Calculated properties

Task: estimate the DFT (r2SCAN) result for cubic Ba₄Al₆O₁₃ (#217).
Answer: G 32 GPa and Young's modulus 85 GPa

Task: estimate the DFT (PBEsol) result for orthorhombic LaSiN₂H (#29).
Answer: G 79 GPa and Young's modulus 199 GPa

Task: estimate the DFT (r2SCAN) result for MgB2 (Cmmm).
Answer: G 85 GPa and Young's modulus 212 GPa
In the lab, MgB2 (P6/mmm) shows a shear modulus of 115.6 GPa (polycrystal, 295 K, resonant ultrasound spectroscopy) and a Young's modulus of 273.5 GPa (ceramic, resonant ultrasound spectroscopy).

Q: What does DFT (r2SCAN) give for TaSiAs (P4/nmm)?
A: The G is 110 GPa and the Young's modulus is 271 GPa.